Computed values

NbPt (R-3m) by rSCAN (remark: doubtful: it includes the strain energy of another functional's geometry) -> ΔE_f -0.36 eV per atom
NaInS2 (I-42d) by DFT-PBEsol -> ΔE_f -0.88 eV per atom
In2Al5P6As (R3m) by WC (remark: doubtful: it includes the strain energy of another functional's geometry) -> ΔE_f -0.45 eV per atom
TaSn3Te8 (P-3m1) by DFT (LDA) (remark: doubtful: it includes the strain energy of another functional's geometry) -> ΔE_f -0.08 eV per atom
BaMn2O8 (P-3m1) by DFT-PBEsol (remark: doubtful: it includes the strain energy of another functional's geometry) -> ΔE_f -1.61 eV per atom
CrRh4 (I4/m) by revTPSS (remark: doubtful: it includes the strain energy of another functional's geometry) -> ΔE_f -0.05 eV per atom
Fe7Co (Pmmm) by DFT-HSE06 (remark: doubtful: it includes the strain energy of another functional's geometry) -> ΔE_f -0.02 eV per atom
ordered Cs1.5Rb0.5Se (Ibam) by PBEsol+D3(BJ) (remark: doubtful: it includes the strain energy of another functional's geometry) -> ΔE_f -1.11 eV per atom
Pb6SiSe8 (F-43m) by DFT-PBEsol -> ΔE_f -0.30 eV per atom
MnNi2As (P4/mmm) by DFT-r2SCAN (remark: doubtful) -> ΔE_f -0.25 eV per atom
MoPt2-type VPt2 by DFT-r2SCAN -> ΔE_f -0.60 eV per atom [observed: formation enthalpy = -111.6 kJ/mol, or -0.3856 eV/atom (direct synthesis calorimetry at 1473 K)]
Cd4ZnS3Te2 (Cm) by DFT-r2SCAN -> ΔE_f -0.70 eV per atom
Ag3TlHfS4 (P-43m) by BEEF-vdW -> ΔE_f -0.67 eV per atom
rock-salt neptunium monophosphide by DFT-PBEsol -> ΔE_f -0.68 eV per atom
Ga4B3N6P (R3m) by PET-OMat-S (machine-learned potential) -> ΔE_f -0.40 eV per atom
Sc4SbS2 (Cmcm) by vdW-DF-cx (remark: doubtful: it includes the strain energy of another functional's geometry) -> ΔE_f -1.65 eV per atom